1. triclinic LiBiMg7Sn3O16 in P1: r2SCAN theoretical density 5.07 g cm⁻³, energy relative to competing phases 10 meV per atom, cohesive energy 4.86 eV per atom
2. cubic Rh2Th2O7 in Fd-3m: r2SCAN+U theoretical density 9.09 g cm⁻³, energy relative to competing phases 175 meV per atom
3. orthorhombic CsAg2I3 in Cmcm: HSE06 computed electronic band gap 3.3 eV
4. orthorhombic Ta2SbO6F3 in I222: PBEsol formation energy per atom -2.5 eV per atom
5. tetragonal Co3In6Te(100) in I4/mmm: r2SCAN workfunction 4.4 eV
6. rhombohedral TaW2Mo2 in R-3m: r2SCAN magnetic moment per atom 0.0 μB per atom
7. monoclinic GdY2Sc3O6(O2)3 in Cm: HSE06 computed electronic band gap 5.3 eV
8. PbHf15O32 in P1, (-311) surface: r2SCAN surface formation energy 1.3 J/m²
9. rhombohedral calcium uranate, ion: O, by: vacancy, directions: 3: HSE06 (on a learned potential's structures, which DFT didn't relax again where its forces were small, with any size correction from that potential's own relaxations, and in HSE06's lattice) Em(V_O) for 3D percolation (HSE06) 4.09 eV
10. monoclinic NaSr3SbO6(131) in C2: r2SCAN surface formation energy 0.4 J/m²
11. hexagonal Zn3Ga7Ge3N13 in P63: r2SCAN magnetic moment per atom 0.0 μB per atom
12. triclinic CaAg7BeIn23As16Se16 in P1: HSEsol formation energy per atom -0.5 eV per atom
13. tetragonal LiBa2Th2ONF8 in I-4m2: r2SCAN+rVV10 atomic volume 14 Å3/atom
14. tetragonal ordered Hg0.45Cd0.25Zn0.3Te0.2S0.8 in P-4: r2SCAN+rVV10 atomic volume 25 Å3/atom
15. tetragonal FeAlN in P4/nmm: r2SCAN atomic volume 10 Å3/atom
16. rhombohedral BaSrCaTeO6 in R3: HSE06 atomic volume 14 Å3/atom
17. hexagonal Ba3Rh2O9 in P63/mmc: r2SCAN maximum magnetic moment on an individual atom 1.06 μ_B, magnetisation μ0M 0.00 T, energy advantage of parallel spin alignment over the best alternative arrangement -82 meV per magnetic atom
18. triclinic Mg3W4O16 in P-1: r2SCAN+U bulk modulus K 100 GPa
19. hexagonal CsTa6Si6N15F in P-6: r2SCAN shear elastic modulus 43 GPa, modulus of elasticity in tension 108 GPa
20. monoclinic K4O(SO4) in P21/m: r2SCAN+rVV10 bulk modulus K 29 GPa
21. Cu6Sn5 in C2/c: r2SCAN+rVV10 shear elastic modulus 46 GPa, modulus of elasticity in tension 120 GPa; vs experiment: shear modulus = 32.68 GPa (293 K, from Young's modulus and Poisson's ratio measured in compression), Young's modulus = 130 GPa (nanoindentation)
22. trigonal BiNi2TaRe2O14 in P3: r2SCAN+U+rVV10 shear elastic modulus 31 GPa, modulus of elasticity in tension 79 GPa
23. tetragonal Li3SbS4 (lithium thioantimonate) in I-42m: r2SCAN+rVV10 theoretical density 2.62 g cm⁻³, energy relative to competing phases -18 meV per atom, cohesive energy 3.48 eV per atom
24. hexagonal CaPtCu4(10-10) in P-6m2: r2SCAN surface formation energy 1.3 J/m²